{"compound": "tetragonal GeS2", "space_group": "I-42d", "method": "LDA", "average volume per atom [Å^3/atom]": 22.0, "measured": "volume 22.88 Å³/atom (diffraction)"}
{"compound": "SbB3N4", "space_group": "Pmm2", "system": "at 1.5 GPa", "method": "GFN1-xTB (tight binding)", "average volume per atom [Å^3/atom]": 9.1}
{"compound": "K2PdBr4", "space_group": "P4/mmm", "method": "PBEsol", "average volume per atom [Å^3/atom]": 33.1, "measured": "volume 33.79 Å³/atom (diffraction)"}
{"compound": "Zn2STe", "space_group": "P3m1", "method": "PET-OMat-S (machine-learned potential)", "average volume per atom [Å^3/atom]": 24.8}
{"compound": "SnGeTe4", "space_group": "Cmmm", "method": "MACE-MPA-0 (machine-learned potential)", "remark": "doubtful: it relaxed to a cell whose proportions differ from the given one's by over 8%", "average volume per atom [Å^3/atom]": 33.5}
{"compound": "HfTi3Si4", "space_group": "Pmmn", "method": "PET-OMAD-S (machine-learned potential)", "average volume per atom [Å^3/atom]": 15.1}
{"compound": "cubic BaTiO3", "space_group": "Pm-3m", "system": "+0.5% uniaxial strain along [110]", "method": "vdW-DF-cx", "average volume per atom [Å^3/atom]": 12.7, "measured": "unstrained BaTiO3 (Pm-3m): volume 13.14 Å³/atom (298 K, diffraction)"}
{"compound": "GeSiO4", "space_group": "C2", "method": "rigid-ion Morse (force field)", "average volume per atom [Å^3/atom]": 17.6}
{"compound": "CrTiCN", "space_group": "Cm", "system": "-2.4% (001) biaxial strain", "method": "MACE-MPA-0 (machine-learned potential)", "average volume per atom [Å^3/atom]": 8.5}
{"compound": "Mo4SSe4Te3", "space_group": "P3m1", "system": "+2% (0001) biaxial strain", "method": "PBE+D3(BJ)", "average volume per atom [Å^3/atom]": 21.6}
{"compound": "Zn3InGaO6", "space_group": "R3m", "system": "at 15 GPa", "method": "AM05", "average volume per atom [Å^3/atom]": 10.9}
{"compound": "AuSbO2", "space_group": "P4mm", "method": "PBE", "average volume per atom [Å^3/atom]": 15.5}